DFT results

At the BLYP+D3 level, ordered Ga0.25Al0.75As (Pmm2, No. 25) shows a calculated widest gap near the Fermi level of 1.658 eV and a calculated gap between filled and empty levels of 1.658 eV. In the lab, Ga0.25Al0.75As (alloy, F-43m) shows a band gap of 2.0 eV (300 K, indirect, Schottky barrier photoresponse).

According to DFT-HSE06, a neutral vacant hafnium site in a sheet of Hf2SnS6 (simulation box of 36 atoms) has a calculated widest gap near the Fermi level of 1.681 eV and a calculated gap between filled and empty levels of 1.681 eV.

According to HISS, a neutral vacant chlorine site in Cs2SnCl6 (cesium tin(IV) chloride) (P-3m1, No. 164) (simulation box of 27 atoms) has a calculated widest gap near the Fermi level of 2.494 eV, a calculated gap between filled and empty levels of 1.506 eV, a net spin moment of the cell of 1 μB and a largest spin moment on one atom of 0.255 μB. In the lab, undoped Cs2SnCl6 (Fm-3m) shows an optical gap of 4.66 eV (diffuse reflectance).

According to PBEsol0, selenium replacing nitrogen (next to 1 As) in Mg2AsN3 (Cmc21, No. 36) (1 out of 24) (remark: doubtful: the cell isn't fully relaxed) has a calculated widest gap near the Fermi level of 1.951 eV, a calculated gap between filled and empty levels of 1.951 eV, a net spin moment of the cell of 1 μB and a largest spin moment on one atom of 0.252 μB.

At the DFT-HSE06 level, tungsten replacing scandium in thortveitite-type scandium pyrogermanate (1 out of 8) shows a calculated widest gap near the Fermi level of 3.555 eV, a calculated gap between filled and empty levels of 2.310 eV and a net spin moment of the cell of 3 μB.

At the DFT-HSE06 level, germanium replacing indium (site 1 of 4) in In4Al3P6As (R3m, No. 160) (1 out of 12) shows a calculated widest gap near the Fermi level of 1.158 eV and a calculated gap between filled and empty levels of 0.000 eV.

At the vdW-DF-cx+U level, a neutral Cd interstitial in CdSn3Zn2O6 (Pm) (24-atom cell) shows a calculated widest gap near the Fermi level of 0.269 eV and a calculated gap between filled and empty levels of 0.269 eV.

According to DFT-r2SCAN, aluminum replacing zinc in SrCa2ZnO4 (Cmcm, No. 63) (1 out of 4) has a calculated widest gap near the Fermi level of 3.482 eV and a calculated gap between filled and empty levels of 0.000 eV.

According to DFT-r2SCAN, a neutral vacant lutetium site in LuScB2O6 (R-3, No. 148) (simulation box of 40 atoms) has a calculated widest gap near the Fermi level of 4.455 eV and a calculated gap between filled and empty levels of 0.000 eV.

According to optB88-vdW, lead replacing indium (site 1 of 2) in ordered In0.5Al0.5P (Aem2, No. 39) (1 out of 8) has a calculated widest gap near the Fermi level of 0.608 eV and a calculated gap between filled and empty levels of 0.000 eV. As measured, In0.5Al0.5P (alloy, F-43m) has a smallest direct gap of 2.61 eV (film, 6e+17 carriers per cm³, p-type cladding layer in laser structure, photoreflectance).

According to PBE0@PBE, SnPtS4 (P3m1, No. 156) has a calculated widest gap near the Fermi level of 2.056 eV and a calculated gap between filled and empty levels of 2.056 eV.

According to DD-PBE0, RbFeS2O8 (P-3, No. 147) (remark: not the ground state) has a calculated widest gap near the Fermi level of 4.881 eV, a calculated gap between filled and empty levels of 4.881 eV and a largest spin moment on one atom of 4.276 μB.

At the vdW-DF3-opt2 level, BeZn2S3 (Imm2, No. 44) shows a calculated widest gap near the Fermi level of 2.765 eV and a calculated gap between filled and empty levels of 2.765 eV.

According to HISS, tellurium replacing sulfur (next to 6 Pb) in Pb3Sn2S2Se3 (R3m, No. 160) (1 out of 8) has a calculated widest gap near the Fermi level of 0.549 eV and a calculated gap between filled and empty levels of 0.549 eV.

According to PBEsol+D3(BJ), fluorine replacing oxygen in CdGeTeO6 (P312, No. 149) (1 out of 18) has a calculated widest gap near the Fermi level of 1.299 eV and a calculated gap between filled and empty levels of 0.000 eV.

At the r2SCAN+rVV10 level, AlBr4 (P-1, No. 2) shows a calculated widest gap near the Fermi level of 2.433 eV and a calculated gap between filled and empty levels of 2.433 eV.

At the DFT-HSE06 level, a neutral Zn vacancy (site 4 of 4) in HgZn4S3Se2 (Imm2) (30-atom cell) shows a calculated widest gap near the Fermi level of 1.957 eV and a calculated gap between filled and empty levels of 0.000 eV.

According to DFT (LDA), ε-indium monoselenide has a calculated widest gap near the Fermi level of 0.217 eV and a calculated gap between filled and empty levels of 0.217 eV. In experiments on it, the band gap is 1.31 eV (4 K, near-band-edge photoluminescence peak).

At the DFT-HSE06 level, zinc replacing indium (site 3 of 3) in In6As5Sb (P-4m2, No. 115) (with 8.33% zinc) shows a calculated widest gap near the Fermi level of 0.254 eV and a calculated gap between filled and empty levels of 0.000 eV.

At the PBE0-1/3 level, sulfur replacing oxygen in Ra2YOsO6 (Fm-3m, No. 225) (1 out of 18) (remark: not the ground state) shows a calculated widest gap near the Fermi level of 3.159 eV, a calculated gap between filled and empty levels of 3.159 eV, a net spin moment of the cell of 9 μB and a largest spin moment on one atom of 1.731 μB.

According to DFT-HSE06, sulfur replacing fluorine (site 3 of 3) in alpha-uranium oxytetrafluoride (1 out of 24) has a calculated widest gap near the Fermi level of 2.276 eV, a calculated gap between filled and empty levels of 2.276 eV, a net spin moment of the cell of 1 μB and a largest spin moment on one atom of 0.562 μB.

According to DFT-r2SCAN, Cu2HgSiSSe3 (Cm, No. 8) has a calculated widest gap near the Fermi level of 0.366 eV and a calculated gap between filled and empty levels of 0.366 eV.

At the DFT-PBEsol level, beta-lead(II) oxide (Pbcm, No. 57) shows a calculated widest gap near the Fermi level of 1.860 eV and a calculated gap between filled and empty levels of 1.860 eV. Measurements on PbO (Pbcm) find a band gap of 2.7 eV (β-PbO massicot, orthorhombic).

According to DD-r2SCANH, ordered Mg0.4Zn0.6S0.6Te0.4 (R3m, No. 160) has a calculated widest gap near the Fermi level of 1.978 eV and a calculated gap between filled and empty levels of 1.978 eV.